Simulation summary

Al4TeSe2S [P3m1, trigonal]
functional: PBE+D3(BJ)
calculated E_gap: 0.57 eV

CdZn3S2Se2 [P3m1, trigonal], -3.6% (0001) biaxial strain, out-of-plane dimension fixed
functional: LDA
calculated E_gap: 0.47 eV

argutite (GeO2), 5 GPa
functional: r²SCANh
calculated E_gap: 3.57 eV
experiment: GeO2 (rutile, P42/mnm) at ambient pressure: band gap = 4.68 eV (10 K, optical absorption)

ordered InAs0.5Sb0.5 [P-4m2, tetragonal]
functional: PBE0
remark: doubtful: the run may have ended in a false, metastable or unconverged electronic or spin state
calculated E_gap: 0.00 eV
experiment: InAs0.5Sb0.5 (alloy, zinc blende, F-43m): band gap = 0.11 eV (film, 5 K, magneto-infrared transmission)

wurtzite InP [P63mc, hexagonal], under biaxial strain of -1% in the (0001) plane
functional: GW (G0W0@PBE)
calculated E_gap: 1.40 eV
experiment: InP (P63mc): band gap = 1.42 eV (nanostructure, 300 K, photoluminescence)

ZnCl2 [Ibam, orthorhombic]
functional: HSE06
calculated E_gap: 5.64 eV

rutile SnO2 [P42/mnm, tetragonal], +1.6% (001) biaxial strain, out-of-plane dimension fixed
functional: LDA
calculated E_gap: 0.58 eV
experiment: unstrained SnO2 (rutile, P42/mnm): band gap = 3.6 eV (direct, low temperature)

rock salt CsBr [Fm-3m, cubic], under biaxial strain of -3% in the (001) plane
functional: GW (G0W0@LDA)
calculated E_gap: 6.61 eV
experiment: unstrained CsBr (Pm-3m): band gap = 7.3 eV

CdTiCl6, sheet, +0.8% biaxial strain in its plane
functional: HSE06
calculated E_gap: 3.37 eV

ordered Al0.25Ga0.75N [Pmm2, orthorhombic]
functional: r2SCAN
calculated E_gap: 1.72 eV
experiment: Al0.25Ga0.75N (alloy): optical gap = 4.2 eV (film, nanostructure, 10 K, approximate absorption edge, waveguide layer in GaN quantum dot heterostructure, photoluminescence excitation)

SnPb3CGe3 [Cm, monoclinic]
functional: r2SCAN
calculated E_gap: 0.00 eV

θ-Al2O3, +1.12% shear, axes [001] and [010]
functional: HSE06+D3(BJ)
calculated E_gap: 6.27 eV
experiment: unstrained Al2O3 (θ, C2/m): band gap = 7.4 eV

SnSi2O6 [C222, orthorhombic]
functional: GLLB-SC
calculated E_gap: 6.40 eV

BiSbTe3, two-dimensional crystal, strained +1% along both in-plane axes
functional: PBE0@PBE
calculated E_gap: 1.66 eV

Bi2Te3 [R-3m, rhombohedral], under biaxial strain of +1% in the (0001) plane
functional: LDA (VWN)
remark: doubtful: the gap is so narrow that the bands may be crossed or inverted
calculated E_gap: 0.13 eV
experiment: unstrained Bi2Te3 (R-3m): band gap = 0.13 eV (298 K)

WMoS2Se2 [P-6m2, hexagonal], under biaxial strain of +1.5% in the (0001) plane
functional: PBE+D3(BJ)
calculated E_gap: 0.31 eV
experiment: WMoS2Se2 (alloy, P63/mmc): optical gap = 1.74 eV (nanostructure, UV-Vis absorbance)